Calculated properties

When Mg1 O4 Zn3 (Pmm2, no. 25) is calculated with SCAN (remark: doubtful), the hole mass (harmonic mean over directions) is 0.708 m_e.
When rubidium tetrachloropalladate(II) (P4/mmm, no. 123) is calculated with BLYP, the theoretical smallest direct gap is 1.583 eV.
When Hf3 O8 Zr1 (Amm2, no. 38) (ε = +2% along [001], all other strain components zero) is calculated with DFT-PBEsol, the energy relative to the unstrained cell is 3.833 meV/atom and the uniaxial stress, positive in tension is 5.894 GPa.
We ran DFT-PBEsol on MnTe (Cmcm) and found that its lattice constant b is 7.351 Å, its density is 7.131 g/cm³ and its mean distance to the nearest neighbour is 2.752 Å. Experiment gives MnTe (hexagonal, P63/mmc) a density of 6 g/cm³ (298 K).
When Mg2ZnO3 (P-3m1) (-0.8% uniaxial strain along [0001]) is calculated with DFT-PBEsol, the volume is 9.4 Å³ per atom.
We ran DFT (LDA) on In1 O7 Sc1 Si2 (C2, no. 5) and found that its theoretical band gap is 3.52 eV.
We ran DFT-PBEsol on Ge1 Ti1 Y1 (P4/nmm, no. 129) ((001) in-plane biaxial strain of +2.4%) and found that its volume is 21.0 Å³ per atom. Experimentally, unstrained Ge1 Ti1 Y1 (P4/nmm) has a volume of 20.85 Å³/atom (diffraction).
When Al1 Ga1 N2 (P3m1, no. 156) is calculated with MACE-MPA-0 (machine-learned potential), the formation energy is -1.00 eV per atom.
When γ′-Fe4C (Pm-3m) is calculated with DFT-PBE, the bulk modulus is 236 GPa.
When rhombohedral lanthanum iron oxide (R3̄c, no. 167) is calculated with DFT-PBE (remark: doubtful), the electron effective mass is 1.64 electron masses.
When S1 Se3 Ti1 W1 (P3m1, no. 156) (-4.5% biaxial strain parallel to (0001), zero out-of-plane strain) is calculated with PBE+D3(BJ), the mean distance to the nearest neighbour is 2.471 Å, the shortest distance from Se to its first shell of neighbours is 2.500 Å and the longest distance from Se to its first shell of neighbours is 2.522 Å.
We ran PET-OMAD-S (machine-learned potential) on B1 Ir3 Li3 Zr2 (R3m, no. 160) and found that its formation energy is -0.41 eV per atom.